Computed values

When unstrained MoTe2 (2H, P63/mmc) is measured, the band gap is 0.88 eV (300 K, infrared measurement at ambient conditions). According to DFT-HSE06, 2H-MoTe2 (P63/mmc) (+1.2% shear strain between [11-20] and [0001]) has a calculated band-gap energy of 1.20 eV.
According to DFT-r2SCAN, Ga4N3As (P3m1) (+3% uniaxial strain along [1-100], other dimensions held) has a calculated band-gap energy of 0.00 eV.
According to DFT-HSE06, InVO4 (Pnc2) has a calculated band-gap energy of 3.69 eV.
At the DFT-HSE06 level, MgCd2Se3 (Cmc21) shows a calculated band-gap energy of 2.27 eV.
At the evGW0@PBEsol level, LaYCN2O2 (P3m1) (at 20 GPa) shows a calculated band-gap energy of 5.45 eV.
According to DFT-PBEsol, B4P2AsSb (Pmm2) (at 10 GPa) has a calculated band-gap energy of 0.48 eV.
At the DFT-HSE06 level, ScLi2Sb (P4/mmm) shows a calculated band-gap energy of 0.00 eV.
At the DFT-r2SCAN level, MoNi6Zn (P4/mmm) shows a calculated band-gap energy of 0.00 eV.
According to r2SCAN+rVV10, ZrNiAuAl (P-3m1) has a calculated band-gap energy of 0.00 eV.
According to r2SCANh+SOC, RbKSb2S4 (C2) has a calculated band-gap energy of 2.43 eV.
According to optPBE-vdW, GaAlB2Sb4 (Pmm2) (+1% biaxial strain in the (001) plane) has a calculated band-gap energy of 0.00 eV.
At the DFT-HSE06 level, Al7P4Sb3 (R3m) shows a calculated band-gap energy of 0.86 eV.
At the DFT-HSE06 level, Y2Ni2Sn (Immm) shows a calculated band-gap energy of 0.00 eV.
According to DFT (LDA), CaMgZn2Al (I-4m2) (+1.5% biaxial strain in the (001) plane) has a calculated band-gap energy of 0.00 eV.
At the optPBE-vdW level, As5P3 (P3m1) shows a calculated band-gap energy of 0.00 eV.
At the HISS level, LaPtIn3 (I4mm) (-2% biaxial strain in the (001) plane) shows a calculated band-gap energy of 0.00 eV.